| crystal | space group | theory | mean atomic volume [Å^3/atom] | observed |
|---|---|---|---|---|
| HfSc3Ge4Sb4 | I4mm, No. 107 | r²SCAN | 21 | - |
| CePt | Cmcm, No. 63 | PBEsol | 22 | volume 23.78 Å³/atom (diffraction) |
| Ba2SrPbO5 | P-42m, No. 111 | r²SCAN | 20 | - |
| Na4UO5 | I4/m, No. 87 | HSE06 | 13 | - |
| Pb6STeSe4 | Cm, No. 8 | GFN1-xTB (tight binding) | 26 | - |
| YPd2Ge2 | I4/mmm, No. 139 | PBEsol | 18 | - |
| MgO2 | Pa-3 | PET-MAD-S 1.6 (machine-learned potential) | 9 | - |
| TiTaCo2AlNi3 | Pmm2, No. 25 | EAM (force field) | 13 | - |
| anti-B-sesquioxide-type trimagnesium dinitride | C2/m, No. 12 | PBEsol | 12 | - |
| ScHf2NiCu2Al3 | Amm2 | MACE-MPA-0 (machine-learned potential) | 16 | - |
| Cu5Au3In | Imm2, No. 44 | PET-MAD-S 1.6 (machine-learned potential) | 15 | - |
| CuAl2Ru2 | P4/m | PBEsol | 13 | - |
| Sc5GeSe3S2 | Cm, No. 8 | PBEsol | 20 | - |
| Ir8Cu2Al5Ga | Amm2, No. 38 | PBEsol | 13 | - |
| BaSrF2 | R-3m, No. 166 | r²SCAN | 28 | - |
| Rb3NbSeSTe2 | Cm, No. 8 | PBEsol | 38 | - |